When double perovskite Ba2CoWO6 is calculated with r2SCAN+rVV10, the largest spin moment on one atom is 2.704 μB. Experimentally, Ba2CoWO6 (Fm-3m) has an ordered moment of 2 μB (cubic double perovskite, rock-salt ordered, powder, for Co, 2 K, neutron diffraction).

We ran DFT (r2SCAN) on N substituting for O in tetragonal LaVO4 in I41/amd (12.5% N) (remark: doubtful) and found that its largest spin moment on one atom is 0.567 μB.

We ran revPBE on the (001) surface of KMnS2 in C2/c (9.7 Å film) and found that its largest spin moment on one atom is 3.221 μB.

We ran WC on a two-dimensional structure of rhombohedral MnBi2S4 in R-3m (2 ML) and found that its largest spin moment on one atom is 4.352 μB.

We ran DFT (PBE) on monoclinic MnWO4 in P2/c and found that its largest spin moment on one atom is 4.376 μB. In experiments on it, the ordered moment is 4.6 μB (for Mn, at a low temperature, by neutron powder diffraction, on a polycrystal).

When the (001) surface of wolframite-type MnMoO4 in P2/c (thickness t = 7.5 Å) is calculated with LDA+U (remark: not the ground state), the largest spin moment on one atom is 4.562 μB.

When orthorhombic Li3CrO4 in Pmn21 is calculated with DFT (PBEsol), the largest spin moment on one atom is 0.902 μB.

When the (001) surface of tetragonal FeGa3 in P42/mnm (thickness t = 9.7 Å) is calculated with DFT (PBEsol), the largest spin moment on one atom is 1.200 μB.

We ran DFT (PBE) on a Ta substitutional on Ti (site 1 of 2) in trigonal TiSiC2 in P3m1 (substitution level 1/8) and found that its largest spin moment on one atom is 0.116 μB.

We ran DFT (r2SCAN) on the (0001) surface of ilmenite NiTiO3 (thickness t = 9.0 Å) (remark: not the ground state) and found that its largest spin moment on one atom is 1.554 μB.

We ran DFT (PBEsol) on monoclinic CoNb2O6 in C2/m and found that its largest spin moment on one atom is 2.425 μB.

We ran DFT (LDA) on monoclinic CoPAs2Cl2 in C2 and found that its largest spin moment on one atom is 1.512 μB.